First-principles data

Calculations on PtPdSi (F-43m, cubic) (on the lattice of PtCoSi) with GGA-PBEsol yield a density of states within about 0.2 eV of the Fermi level of 0.398 states/eV per atom, a mean Fermi velocity of 6.799 10⁵ m/s, a shear modulus (Hill average) of 70.35 GPa, a Young's modulus (Hill average) of 197.9 GPa, an elastic constant C11 of 435.8 GPa and an elastic constant C12 of 312.7 GPa.

With GGA-PBE, we obtain for Ti3AlO6 (R3, rhombohedral) a density of states within about 0.2 eV of the Fermi level of 0.595 states/eV per atom.

Calculations on P2S3 (P21/c) with PET-OMAD-S (machine-learned potential) (remark: doubtful: it includes the strain energy of another functional's geometry) yield a formation energy of -0.1 eV per atom. Experiment gives P2S3 (phase not stated) a formation enthalpy of -19.2 kcal/mol (relative to white phosphorus).

With GGA-PBEsol, we obtain for monoclinic sodium hydroxide (+1% biaxial strain in the (001) plane) a lowest optical phonon at the zone centre (negative if imaginary) of -381.2 cm⁻¹, a mean electronic relative permittivity of 2.437 and a long-wavelength refractive index (mean over directions) of 1.561. When unstrained NaOH (orthorhombic, Cmcm) is measured, the refractive index is 1.472 (at 589 nm, greatest principal value).

With r²SCAN, we obtain for Ni5CuSn6 (P-3m1) a calculated band gap of 0.0 eV.

Calculations on InGa2AlS6 (R3, rhombohedral) with GGA-PBEsol yield a volume of 19 Å³ per atom.

Calculations on LaRu3Pb2 (P6/mmm, hexagonal) with r²SCAN (remark: doubtful: it includes the strain energy of another functional's geometry) yield a formation energy of 0.1 eV per atom.

Calculations on B2 TiRu (Pm-3m) (at 3 GPa) with GGA-PBE (remark: without LO-TO splitting) yield a highest zone-center phonon of 225 cm⁻¹.

With GGA-PBEsol, we obtain for MnCdTe2 (R3m, rhombohedral) (remark: not the ground state) a magnetic moment of 1.2 μB per atom.

Calculations on a sheet of Mg2GeBr6 with GGA-PBEsol yield a mean distance to the nearest neighbour of 2.682 Å, a height between the outermost atoms of 3.144 Å, a lattice constant a of 3.859 Å, a lattice constant b of 20.24 Å and a mean distance from the Ge site to its 6 nearest neighbours of 2.787 Å.

With WC, we obtain for ordered Ta0.5Nb0.5N (Cm, monoclinic) a volume of 11 Å³ per atom.

With rev-vdW-DF2, we obtain for ZnMg2SnO5 (P3m1, trigonal) a density of 4.831 g/cm³, a mean distance to the nearest neighbour of 2.023 Å, a lattice constant a of 3.316 Å, a lattice constant c of 11.29 Å and a mean distance from the Mg site to its 3 nearest neighbours of 1.980 Å.

Calculations on Sc2InGaS6 (P-6m2, hexagonal) with LDA yield a volume of 21 Å³ per atom.

With SCAN, we obtain for A15 Mo3Ga (Pm-3n) a volume of 15 Å³ per atom. Experiment gives it a volume of 15.11 Å³/atom (300 K, diffraction).

Calculations on ordered Ga0.375Al0.625As (P3m1, trigonal) (+2.4% biaxial strain in the (11-20) plane) with GFN1-xTB (tight binding) yield an energy relative to the unstrained cell of 9.559 meV/atom and a mean in-plane stress, positive in tension of 2.781 GPa.

With Vashishta (force field), we obtain for 3C-silicon carbide (F-43m, cubic) (-3% uniaxial strain along [110]) (remark: without LO-TO splitting) a highest zone-center phonon of 938 cm⁻¹. When unstrained SiC (3C (zinc blende), F-43m) is measured, the highest zone-centre phonon is 797.5 cm⁻¹ (292 K, FTIR reflectance).